First-principles data

Formula & Space group & System & experiment & Theory & Remark & Result \\
\hline
orthorhombic silicon(IV) selenide (SiSe2) & Ibam & -1.5% biaxial strain parallel to (100) & - & DFT (LDA) & - & calculated smallest direct gap 1.393 eV \\
sinoite (disilicon dinitride oxide) & - & - & formation enthalpy = -888 kJ/mol, or -1.84 eV/atom (powder, 298.15 K, Knudsen-cell mass spectrometry) & DFT-PBEsol & - & enthalpy of formation -1.67 eV atom⁻¹ \\
monoclinic CoFeGeSi & P2_1 & - & - & PET-OMat-S (machine-learned potential) & - & lowest optical-branch frequency at the BZ center (negative for an imaginary mode) 146.9 1/cm \\
rhombohedral ordered Na0.5Li0.5Ta0.5Nb0.5O3 & R3 & - & - & HSE06@PBE & - & calculated energy gap 5.10 eV \\
tetragonal FeMnNi3Pd3 & P-4m2 & +1% biaxial strain parallel to (001) & - & PET-OMat-S (machine-learned potential) & - & strain energy 1.600 meV per atom; ⟨σ∥⟩ (tension positive) 1.897 GPa \\
NbW2O8 & Cmmm & - & - & PW91 & - & near-Fermi-level density of states (DOS, window half-width ≈ 0.4 eV) 0.148 states/eV per atom \\
In3Al2As5 & R3m & +2% biaxial strain in the (0001) plane, other dimensions held & - & DFT-r2SCAN & - & strain energy 9.595 meV per atom; ⟨σ∥⟩ (tension positive) 2.822 GPa \\
WMo & Cmmm & +0.8% uniaxial strain along [001] & - & AM05 & - & near-Fermi-level density of states (DOS, window half-width ≈ 0.2 eV) 0.536 states/eV per atom; Fermi velocity averaged over the Fermi surface 7.870 10⁵ m/s; strain energy 1.148 meV per atom; axial stress under uniaxial loading (tensile positive) 2.806 GPa \\
orthorhombic osmium diantimonide (OsSb2) & Pnnm & +1% uniaxial deformation along [100] & - & PET-OMat-S (machine-learned potential) & without LO-TO splitting & highest phonon wavenumber at q = 0 (without LO–TO splitting) 223 1/cm \\
ZrMn4Al8 & I4/mmm & - & - & MACE-MPA-0 (machine-learned potential) & - & enthalpy of formation -0.38 eV atom⁻¹ \\
tetragonal ordered NaTa0.5Nb0.5O3 & P4/mmm & - & - & SevenNet-0 (machine-learned potential) & - & volume per atom 12.8 Å^3/atom \\
monoclinic CoGe4Ni2Pd & Pm & - & - & MACE-MPA-0 (machine-learned potential) & - & volume per atom 14.3 Å^3/atom \\
trirutile magnesium antimonate & - & +1.5% biaxial strain parallel to (001) & unstrained MgSb2O6 (P42/mnm): optical gap = 4.3 eV (powder, optical) & PBE0@PBE & - & calculated smallest direct gap 3.328 eV \\
pyrite-type platinum diantimonide & - & - & Debye temperature = 325 K (single crystal, 300 K, calorimetric, approximate, heat capacity) & DFT-r2SCAN & - & Voigt-Reuss-Hill Poisson ratio ν_VRH 0.254; longitudinal sound velocity vl (polycrystalline) 4.466 km/s; aggregate shear-wave velocity VS 2.564 km/s; Debye temperature from elastic constants 298.6 K \\
rhombohedral ordered Ge0.25Si0.75 & R3m & +2% biaxial strain parallel to (0001) & - & DFT-PBEsol & - & unit cell dimension a 3.966 Å; lattice parameter c 18.88 Å; density ρ 3.040 g cm⁻³; average nearest-neighbor distance 2.381 Å; minimum first-shell coordination distance d_min of Si 2.353 Å; largest Si–ligand distance in the first coordination shell 2.423 Å \\
Se & P3121 & +1.5% uniaxial strain along [0001] & unstrained Se (P3121): volume = 27.26 Å³/atom (diffraction) & PBE+D3(BJ) & - & volume per atom 24.4 Å^3/atom \\
cubic AlGeTi3 & Pm-3m & - & - & DFT-PBEsol & - & enthalpy of formation 0.25 eV atom⁻¹ \\
CaMgMo2Se8 & I-4 & - & - & DFT-PBEsol & - & density ρ 4.863 g cm⁻³; average nearest-neighbor distance 2.417 Å; unit cell dimension a 6.181 Å; lattice parameter c 15.87 Å; mean distance d_avg of the 4 nearest atoms from the Mo site 2.325 Å \\
monoclinic Co2Rh & C2/m & -3% uniaxial deformation along [010], cell otherwise fixed & - & DFT (LDA) & - & net magnetic moment μ 0.93 Bohr magnetons per atom \\
cubic ordered BaZr0.5Ti0.5O3 & Fm-3m & +1% biaxial strain parallel to (001) & - & GW (G₀W₀@PBE) & - & calculated smallest direct gap 3.703 eV \\
trigonal AsHfNPb & P3m1 & - & - & DFT (LDA) & - & near-Fermi-level density of states (DOS, window half-width ≈ 0.2 eV) 0.375 states/eV per atom; Fermi velocity averaged over the Fermi surface 7.593 10⁵ m/s \\
Pb7Si & P3m1 & - & - & DFT-r2SCAN & - & volume per atom 38.8 Å^3/atom \\
orthorhombic AlFe3NaSi & Immm & - & - & DFT-PBE & - & net magnetic moment μ 1.01 Bohr magnetons per atom \\
trigonal Co2Fe3Ni & P-3m1 & - & - & vdW-DF-cx & - & near-Fermi-level density of states (DOS, window half-width ≈ 0.2 eV) 1.245 states/eV per atom; spin polarization around the Fermi energy -76.61 %; largest atomic spin magnetic moment 2.791 μB \\